Task: estimate the SevenNet-0 (machine-learned potential) result for In3PSb2 (space group I-4m2).
Answer: V/N 33.0 Å³/atom

Q: What does PBEsol give for Hg2STe (space group P3m1)?
A: The V/N is 30.0 Å³/atom.

Task: estimate the SevenNet-0+D3(BJ) (machine-learned potential) result for CSiO4 (space group F222).
Answer: V/N 10.6 Å³/atom

Q: What does PET-OMAD-S (machine-learned potential) give for ZrSi2 (space group I4/mmm)?
A: The V/N is 16.1 Å³/atom.
In the lab, ZrSi2 (Cmcm) shows a volume of 16.71 Å³/atom (diffraction).

Q: What does PET-OMAD-S (machine-learned potential) give for chalcopyrite AgGaS2 (space group I-42d)?
A: The V/N is 21.0 Å³/atom.
When it is measured, the volume is 21.30 Å³/atom (diffraction).

Q: What does PBE give for In2B3NAs4 (space group R3m)?
A: The V/N is 16.7 Å³/atom.

Task: estimate the LDA result for IrFeCoSi (space group F-43m).
Answer: V/N 11.7 Å³/atom

Task: estimate the LDA result for Al4Te2SeS (space group P3m1) (at 8 GPa).
Answer: V/N 22.3 Å³/atom

Q: What does MACE-MPA-0 (machine-learned potential) give for Re4As6S3 (space group R3m) (-2% uniaxial strain along [11-20])?
A: The V/N is 19.2 Å³/atom.

Q: What does LDA give for Ge2SiC (space group P3m1) (at 1.5 GPa)?
A: The V/N is 15.2 Å³/atom.

Task: estimate the rigid-ion Morse (force field) result for ZnSnO3 (space group R32).
Answer: V/N 11.1 Å³/atom

Q: What does PBEsol give for Cd2Zn6S6TeSe (space group Pm) (+3% biaxial strain in the (100) plane)?
A: The V/N is 22.8 Å³/atom.